Calculations on a W dopant on a Ti site (WTi) (7-fold site) in monoclinic NiPdTi₂Si₄ (Pm) (1 in 8) with r²SCAN yield an energy of substitution of 2.17 eV.
Calculations on orthorhombic TiSc₂O₅ (Cmc2₁) with HSE yield a theoretical largest Eg near the Fermi energy of 4.982 eV and a theoretical highest occupied to lowest unoccupied eigenvalue gap of 4.982 eV.
With HSE, we obtain for a Mo dopant on a W site (MoW) in tetragonal WMnBa₂O₆ (I4/mmm) (1 in 4) (remark: not the ground state) a total magnetic moment per cell of 20 Bohr magnetons and a maximum local spin moment of 4.309 Bohr magnetons.
Calculations on cubic Mg₃CaF₈ (Pm-3m) with LDA yield a theoretical electronic band gap of 5.97 eV.
With GGA-PBEsol, we obtain for cubic Ni₃CoFe₁₂ (Pm-3m) a ΔE_mix vs. Fm-3m Fe₃Co and Fm-3m Fe₃Ni of -2.530 meV per atom, an arithmetic mean of the Voigt and Reuss shear moduli of 88.71 GPa, an aggregate Young's modulus Y (VRH) of 232.5 GPa, a maximum phonon frequency at Γ (simulation cell) of 312.5 cm^-1, a VRH Poisson's ratio of 0.310 and a vL (polycrystal) of 6.173 km/s.
Calculations on tetragonal Ir₂TbSi₂ (1 0 0) (P4/nmm) (6.1 Å film) with optPBE-vdW yield a theoretical electronic band gap of 0.00 eV.
With HSE, we obtain for tetragonal SnIn₂Ti₅ (1 0 0) (I4/mmm) (4.1 Å film) a near-Fermi-level density of states (DOS, window half-width ≈ 0.2 eV) of 0.698 states/eV per atom.
Calculations on trigonal Al₃Cu₂Co (11-20) (P3m1) (4.1 Å film) with r²SCAN yield a near-Fermi-level density of states (DOS, window half-width ≈ 0.2 eV) of 0.376 states/eV per atom, a spin polarization near EF of -6.28 % and a maximum local spin moment of 1.732 Bohr magnetons.
With r²SCAN, we obtain for trigonal MoTaAs₂ (10-10) (P-3m1) (5.7 Å film) a surface energy σ of 1.19 J m⁻².
Calculations on tetragonal AlMg₃Sr₄ (P4/mmm) with r²SCAN yield a lattice constant a of 4.099 Å, a unit-cell parameter c of 16.79 Å, a crystallographic density Dx of 2.650 g/cm³, a nearest-neighbor distance averaged over all atoms of 3.555 Å and a shortest interatomic contact of 3.454 Å.
Calculations on L10 NiFe with WC yield an average volume per atom of 10.8 Å³ per atom. Measurements on it find a volume of 11.49 Å³/atom (diffraction).
With r²SCAN, we obtain for an Al dopant on a Si site (AlSi) in hexagonal Cu₃SrSi₂ (P6₃/mmc) (1 in 12) an energy of substitution of -0.02 eV.